DFT results

* NbS2, sheet: DFT (LDA) electronic density of states near the Fermi level (within about 0.2 eV) 0.621 states/eV per atom
* hexagonal SrIn₂ (P6₃/mmc, #194): DFT-PBE electronic density of states near the Fermi level (within about 0.2 eV) 0.173 states/eV per atom
* cubic PtNiSi (F4̄3m, #216): DFT-PBEsol electronic density of states near the Fermi level (within about 0.2 eV) 0.602 states/eV per atom, mean Fermi velocity ⟨v_F⟩ 6.723 10⁵ m/s
* VWO5 (I4mm): DFT-PBE electronic density of states near the Fermi level (within about 0.2 eV) 0.327 states/eV per atom
* tetragonal Ni₂InBi (P4mm, #99), under an applied pressure of 16 GPa: DFT-PBEsol electronic density of states near the Fermi level (within about 0.2 eV) 0.376 states/eV per atom, mean Fermi velocity ⟨v_F⟩ 5.830 10⁵ m/s
* SbAgSn2Al2 (P-6m2), at 1.5 GPa: DFT-PBE (remark: doubtful) electronic density of states near the Fermi level (within about 0.2 eV) 0.344 states/eV per atom
* AlB3P4 (Imm2): GFN1-xTB (tight binding) electronic density of states near the Fermi level (within about 0.2 eV) 0.137 states/eV per atom
* rhombohedral AgCu₂Co₂ (R3m, #160): DFT-PBE electronic density of states near the Fermi level (within about 0.2 eV) 0.928 states/eV per atom, spin polarisation in the vicinity of the Fermi level -66.49 %, maximum atom-resolved spin moment 1.728 μB, directionally averaged bare plasma frequency 6.405 eV, intraband plasma energy for polarisation parallel to the basal plane 6.568 eV, intraband plasma energy for polarisation parallel to the c axis 6.067 eV
* trigonal AuBiSe₂ (P3m1, #156), under an applied pressure of 4 GPa: DFT-r2SCAN electronic density of states near the Fermi level (within about 0.2 eV) 0.304 states/eV per atom
* hcp Ag (P63/mmc), started as hcp: TPSS electronic density of states near the Fermi level (within about 0.2 eV) 0.283 states/eV per atom, mean Fermi velocity ⟨v_F⟩ 12.98 10⁵ m/s
* CoZn (P-6m2): DFT-PBE electronic density of states near the Fermi level (within about 0.2 eV) 1.129 states/eV per atom, mean Fermi velocity ⟨v_F⟩ 2.621 10⁵ m/s, spin polarisation in the vicinity of the Fermi level -67.07 %, maximum atom-resolved spin moment 1.445 μB
* OsSi (Pm-3m), +1.5% shear strain between [110] and [001]: DFT-r2SCAN (remark: doubtful) electronic density of states near the Fermi level (within about 0.2 eV) 0.139 states/eV per atom
* KLaBi (I4/mmm): PBE+D4 electronic density of states near the Fermi level (within about 0.2 eV) 0.668 states/eV per atom
* trigonal TaNbCN (P3m1, #156): rSCAN electronic density of states near the Fermi level (within about 0.2 eV) 0.508 states/eV per atom, mean Fermi velocity ⟨v_F⟩ 3.774 10⁵ m/s
* hexagonal PtMoS₂Te₂ (P6̄m2, #187): DFT (LDA) electronic density of states near the Fermi level (within about 0.2 eV) 0.544 states/eV per atom
* Ru2Rh3Co3 (P3m1), +1% biaxial strain in the (0001) plane: DFT-PBEsol electronic density of states near the Fermi level (within about 0.2 eV) 1.259 states/eV per atom, spin polarisation in the vicinity of the Fermi level -22.27 %, maximum atom-resolved spin moment 1.827 μB, strain energy E_s 4.245 meV per atom, ⟨σ_∥⟩ (tension positive) 5.473 GPa
* monoclinic PtCoNi₂Ge₂Si₂ (Pm, #6), under biaxial strain of -0.5% in the (010) plane: DFT-PBEsol electronic density of states near the Fermi level (within about 0.2 eV) 0.298 states/eV per atom, strain energy E_s 0.339 meV per atom, ⟨σ_∥⟩ (tension positive) -0.830 GPa
* GeSSe, 2D sheet, cell parameters taken from TiSSe: DFT-PBEsol electronic density of states near the Fermi level (within about 0.2 eV) 0.300 states/eV per atom
* orthorhombic MgPdF₄ (Cmmm, #65), biaxially strained by +2% in the (010) plane, cell otherwise fixed: PW91 electronic density of states near the Fermi level (within about 0.2 eV) 0.842 states/eV per atom, strain energy E_s 7.754 meV per atom, ⟨σ_∥⟩ (tension positive) 4.287 GPa
* tetragonal Mn₆Ga₂CN (P4/mmm, #123): DFT-PBE electronic density of states near the Fermi level (within about 0.2 eV) 0.751 states/eV per atom, spin polarisation in the vicinity of the Fermi level -36.03 %, G_VRH 125.4 GPa, Young's modulus (Voigt–Reuss–Hill average) 316.2 GPa, elastic tensor component C11 445.0 GPa, elastic tensor component C12 108.8 GPa
* Ti4WCN4 (Imm2): DFT-PBEsol electronic density of states near the Fermi level (within about 0.2 eV) 0.448 states/eV per atom
* Nb, under an applied pressure of 8 GPa: DFT-PBE electronic density of states near the Fermi level (within about 0.2 eV) 1.474 states/eV per atom, mean Fermi velocity ⟨v_F⟩ 5.753 10⁵ m/s
* WCu (R-3m): DFT-PBEsol electronic density of states near the Fermi level (within about 0.2 eV) 0.610 states/eV per atom, mean Fermi velocity ⟨v_F⟩ 5.648 10⁵ m/s
* monoclinic Pb₂Si₃ (Cm, #8), cell parameters taken from Sn₂Si₃: DFT-PBE (remark: doubtful) electronic density of states near the Fermi level (within about 0.2 eV) 0.052 states/eV per atom
* tetragonal PtCoB₂ (I4̄m2, #119), cell parameters taken from FeCoB₂: DFT-r2SCAN electronic density of states near the Fermi level (within about 0.2 eV) 0.247 states/eV per atom
* Ba2TiMoO6 (I4/mmm), on the lattice of Sr2TiMoO6: vdW-DF2 electronic density of states near the Fermi level (within about 0.2 eV) 0.379 states/eV per atom
* trigonal Pb₃Si₅ (P3m1, #156): DFT (LDA) electronic density of states near the Fermi level (within about 0.2 eV) 0.270 states/eV per atom
* cubic ZrC, +4.5% uniaxial strain parallel to [001]: DFT-PBEsol electronic density of states near the Fermi level (within about 0.2 eV) 0.158 states/eV per atom, mean Fermi velocity ⟨v_F⟩ 5.506 10⁵ m/s
* monoclinic Co₂SnBi (P2₁, #4), under an applied pressure of 4 GPa: DFT-PBE electronic density of states near the Fermi level (within about 0.2 eV) 1.046 states/eV per atom
* tetragonal RhPt (P4/mmm, #123), under biaxial strain of -0.8% in the (110) plane: PW91 electronic density of states near the Fermi level (within about 0.2 eV) 1.694 states/eV per atom
* orthorhombic GdPt₂AgZn₂ (Imm2, #44): DFT-PBE electronic density of states near the Fermi level (within about 0.2 eV) 0.425 states/eV per atom, spin polarisation in the vicinity of the Fermi level -12.04 %, maximum atom-resolved spin moment 6.804 μB
* CaMnBi2 (P4/nmm): DFT-PBE (remark: not the ground state) electronic density of states near the Fermi level (within about 0.2 eV) 0.650 states/eV per atom, spin polarisation in the vicinity of the Fermi level -14.36 %, maximum atom-resolved spin moment 3.548 μB [experiment: ordered moment 3.73 μB (for Mn, at 10 K, by neutron diffraction, on a powder)]